Calculated properties

| Formula | Symmetry | Case | Method | Remark | Result | lab value |
|---|---|---|---|---|---|---|
| SrMgAuGa | R3m, No. 160 | - | DFT-PBEsol | - | lowest Γ-point phonon frequency excluding acoustic modes (imaginary reported as negative) 39.18 cm^-1 | - |
| rock-salt PbTe | Fm-3m | - | DFT-r2SCAN | - | a-axis lattice constant 6.535 angstrom; crystal density 7.969 g cm⁻³; mean NN distance 3.267 angstrom; shortest Te–neighbor distance in the first coordination shell 3.267 angstrom; distance from tellurium to the furthest atom in its first coordination sphere 3.267 angstrom | a = 6.454 Å (300 K), density 8242 kg/m³ (cubic, 300 K) |
| MnCo2Al | Fm-3m | - | DFT-HSE06 | doubtful | enthalpy of formation -0.32 eV atom⁻¹ | MnCo2Al (alloy, Pm-3m): formation enthalpy -110.4 kJ/mol (298 K, high-temperature direct synthesis calorimetry) |
| ordered CuS₀.₅Te₀.₅ | R3m, No. 160 | - | PET-OMAD-S (machine-learned potential) | - | cell volume per atom 20.1 Å3/atom | - |
| Zn2CdGe3As6 | C2 | - | DFT-r2SCAN | - | DOS near E_F (about ±0.4 eV) 0.096 states/eV per atom | - |
| ordered ZnMo₀.₅W₀.₅S₄ | P2, No. 3 | - | r2SCAN+rVV10 | - | computed E_gap 0.00 eV | - |
| Mg₂CdZn₃Te₆ | P3m1, No. 156 | - | DD-r2SCANH | - | computed lowest direct bandgap 2.473 eV | - |
| Li₂BiIO₆ | Fm3̄m, No. 225 | - | DFT-HSE06 | doubtful: two programs disagree under PBEsol | mean NN distance 2.109 angstrom | - |
| Cd₂ScBiO₆ | R3, No. 146 | - | MS1 | - | directional harmonic mean hole mass ⟨1/m_h*⟩⁻¹ 2.548 m₀ | - |
| Au4Al3 | I4/mmm | +1.8% shear strain between [110] and [001] | DFT-r2SCAN | without LO-TO splitting | highest phonon wavenumber at q = 0 (without LO–TO splitting) 349 cm^-1 | - |
| Mg₃Zr₂Ru | P4/mmm, No. 123 | - | PET-OMat-S (machine-learned potential) | - | elastic stiffness coefficient c44 11.54 GPa; Poisson's ratio ν_H in the Hill approximation 0.375; speed of sound (longitudinal, polycrystalline) 4.417 km s⁻¹; transverse acoustic velocity v_T in polycrystalline form 1.974 km s⁻¹; elastic Debye temperature θ_D 240.4 K | - |
| Pb₂TiNbO₆ | P4/mmm, No. 123 | (001) biaxial strain, ε = +2% | DFT-r2SCAN | without LO-TO splitting | highest phonon wavenumber at q = 0 (without LO–TO splitting) 654 cm^-1 | - |
| NiCuGa | Amm2, No. 38 | - | DFT-HSE06 | - | enthalpy of formation -0.15 eV atom⁻¹ | - |
| La₄Pb₃GeO₄ | I4mm, No. 107 | cell parameters taken from La₄SnPb₃O₄ | DFT (LDA) | doubtful | DOS near E_F (about ±0.4 eV) 0.334 states/eV per atom | - |
| NiTe | Cmcm | - | PET-OMAD-S (machine-learned potential) | - | cell volume per atom 18.8 Å3/atom | NiTe (P63/mmc): volume 18.15 Å³/atom (diffraction) |
| CdPb4Te5 | I4/mmm | - | DFT-PBEsol | - | bulk modulus B 45 GPa | - |